Calculated properties

crystal, symmetry, case, theory, calculated band gap [eV], measured
ZnNi₂Sb, Fm-3m, -, HSE06, 0.00, -
C5N4, R3c, -, r²SCAN50, 10.62, -
V₂MoRe, F-43m, on the lattice of V2MoCr, HSE06, 0.00, -
Ba₃SrHf₄O₁₂, Amm2, -, HSE06, 5.33, -
ruthenium diboride, Pmmn, +0.5% biaxial strain in the (100) plane, HSE06, 0.00, "unstrained RuB2 (Pmmn): band gap 0 eV (a metal, no gap)"
Al₂PBi, I-42d, -, LDA, 0.88, -
wurtzite boron phosphide, P6₃mc, -0.8% uniaxial strain along [0001], CAM-B3LYP, 4.72, unstrained BP (F-43m): band gap 2.0 eV (300 K)
divanadium hydride, C222, -, SCAN, 0.00, "VH0.5 (alloy): band gap 0 eV (a metal, no gap)"
LiNbO3-type ZnSnO3, R3c, "+2.25% uniaxial strain along [0001], other dimensions held", DD-r²SCANH, 3.88, unstrained ZnSnO3 (R3c): band gap 3.4 eV
WAl2, Cmcm, at 3 GPa, PBEsol, 0.00, -
AuScS2, R-3m, -, LDA, 0.67, -
K₃Cu₂AgC₆, C2/m, -, LC-ωPBE, 7.72, -
GaB₂N₂P, I-4m2, -0.5% biaxial strain in the (110) plane, DD-r²SCANH, 2.01, -
SZO, C2/m, -, HISS, 6.09, -
TeCl₃, Cm, at 4 GPa, rVV10, 2.37, -
Ga2AlP2As, Cm, -, HSEsol, 2.05, -
HfZrTi₂S₈, P3m1, "-3% uniaxial strain along [11-20], other dimensions held", HISS, 1.18, -
B₄N₃P, Cm, -, HSE06, 1.87, -
In2Al2PBi3, P-4m2, -, HSE06, 0.00, -
Cu₂In₄SbAsTe₄, C222, -, LDA, 0.00, -
CdHg₃ZnSe₅, R3m, -, SCAN+rVV10, 0.00, -
Zr₂Si₃C₄Ge, R3m, at 6 GPa, HISS, 0.00, -
Cs₂Na₃H₅, C2/m, -, DD-RSH-CAM, 5.28, -
W₂AuPd₃, Pmm2, +2.4% uniaxial strain along [001], HSE03, 0.00, -
KNa3TiS4, P-43m, -, mTASK, 3.75, -
silver aluminium sulfide, C2/c, -, DD-RSH-CAM, 3.36, "AgAlS2 (chalcopyrite, I-42d): band gap 3.13 eV"
Hg₃ZnSe₄, I-42m, -, HISS, 0.74, -
GeSi₉, Imm2, -, evGW@r²SCAN, 1.02, -
Zr₂Se, P6₃/mmc, +1.5% biaxial strain in the (11-20) plane, HSE06, 0.00, -
LaPt2As2, I4/mmm, -, HISS, 0.00, -
ZrCoZn, Cmcm, +0.8% uniaxial strain along [001], HISS, 0.00, -
AgCdInS₃, Cm, -, r2SCAN, 0.59, -